Simulation summary

[DFT (r2SCAN)] Ba3GeAlSn2 [Imm2], -3% uniaxial strain along [100]: cell volume per atom = 34 Å3/atom
[DFT (r2SCAN)] BaPbHgO2Br2 [Cm]: cell volume per atom = 25 Å3/atom
[DFT (PBEsol)] trigonal Bi1 Br6 Cd1 Rb1 [P312, No. 149]: cell volume per atom = 38 Å3/atom
[MACE-MPA-0 (machine-learned potential)] monoclinic B2 O1 Ti3 [C2/m, No. 12]: cell volume per atom = 11 Å3/atom
[MACE-MPA-0 (machine-learned potential)] Hf2TiO5 [Cmc21], at 4 GPa: cell volume per atom = 13 Å3/atom
[PET-OMat-S (machine-learned potential)] orthorhombic Mn1 Ni1 Pd1 Pt1 [Pmmm, No. 47]: cell volume per atom = 14 Å3/atom
[DFT (r2SCAN)] rhombohedral Al1 Mn3 Zr2 [R3̄m, No. 166], 5 GPa: cell volume per atom = 14 Å3/atom
[PET-OMat-S (machine-learned potential)] Li3LaSb2 [P-3m1]: cell volume per atom = 23 Å3/atom
[DFT (PBEsol)] rhombohedral C4 N1 Nb5 [R3̄m, No. 166], 10 GPa: cell volume per atom = 11 Å3/atom
[DFT (PBEsol)] orthorhombic Al4 Co2 Pd1 [Imm2, No. 44]: cell volume per atom = 13 Å3/atom
[DFT (r2SCAN)] tetragonal Ge1 Ru8 [I4/mmm, No. 139]: cell volume per atom = 14 Å3/atom
[CAM-B3LYP] alpha-NbO₂: cell volume per atom = 12 Å3/atom [measured: volume = 11.68 Å³/atom (diffraction)]